Q: What does GGA-PBE give for H2NiSO5 [C2/c] (+2% uniaxial strain parallel to [001])?
A: The volume is 10 Å^3/atom.
As measured, unstrained H2NiSO5 (C2/c) has a volume of 9.52 Å³/atom (273 K, diffraction).

Q: What does rev-vdW-DF2 give for zirconium(III) chloride [P63/mcm] (remark: doubtful: the average over energy may be far from the value at the Fermi level itself, and can even change the other way)?
A: The average DOS within approximately ±0.2 eV of the Fermi level is 0.388 states/eV per atom.

Task: estimate the SevenNet-0 (machine-learned potential) result for HfNiGe2 [Pmn21] (+1.2% uniaxial strain parallel to [001]).
Answer: strain energy Es 0.575 meV atom⁻¹ and uniaxial tensile stress (negative in compression) 0.930 GPa

Q: What does MACE-MPA-0 (machine-learned potential) give for ScPO4 [I-4]?
A: The formation energy per atom is -3.0 eV per atom.

Q: What does r²SCAN give for InGa4As5 [R3m] (remark: doubtful: it includes the strain energy of another functional's geometry)?
A: The formation energy per atom is -0.4 eV per atom.

Task: estimate the HSE result for IrCu3 [Fm-3m] (lattice fixed to that of CoCu3) (remark: doubtful: the step to a band edge, which was taken from another method's bands, may not hold here).
Answer: calculated VBM–CBM gap 0.0 eV

Q: What does GGA-PBEsol give for SrLaFeTiO6 [F-43m] (+0.75% uniaxial strain along [111])?
A: The lattice parameter along the a axis is 7.647 Å, the volumetric mass density is 6.331 g/cc, the mean nearest-neighbour distance is 2.054 Å, the distance from strontium to the closest atom in its first coordination shell is 2.695 Å, the maximum first-shell bond length around strontium is 2.715 Å and the mean transverse strain ε_trans is -0.209 %.

Task: estimate the WC result for Ta5HfC6 [P-3m1].
Answer: average DOS within approximately ±0.4 eV of the Fermi level 0.300 states/eV per atom

Task: estimate the GW (G₀W₀@PBE) result for ordered Ge0.25Si0.75 [P3m1] (-3% isotropic strain within the (0001) plane).
Answer: calculated direct gap Eg,dir 1.636 eV

Task: estimate the GGA-PBEsol result for zinc germanium dinitride [P3m1] (+2.25% isotropic strain within the (0001) plane).
Answer: strain energy Es 12.01 meV atom⁻¹ and mean in-plane normal stress in the tension-positive convention 7.317 GPa

Q: What does rev-vdW-DF2 give for TaNO [C2/m]?
A: The harmonic mean of the directional hole effective masses is 1.134 mₑ.

Task: estimate the PET-OMat-S (machine-learned potential) result for Mn2AsBr [P3m1] (remark: doubtful: it includes the strain energy of another functional's geometry).
Answer: formation energy per atom 0.0 eV per atom

Q: What does DFT-LDA give for ordered Hf0.5Zr0.5Se2 [I-4m2] (+2.25% isotropic strain within the (001) plane)?
A: The calculated VBM–CBM gap is 0.0 eV.

Task: estimate the GGA-PBE result for Sc6Co7Al16 [Fm-3m].
Answer: lattice parameter along the a axis 12.06 Å

Q: What does PBE0 give for Sr2ZrTiO6 [P4/mmm] (at 6 GPa)?
A: The calculated VBM–CBM gap is 4.7 eV.

Task: estimate the GGA-PBEsol result for Ba2OsAlO6 [Fm-3m] (remark: not the ground state).
Answer: volume 12 Å^3/atom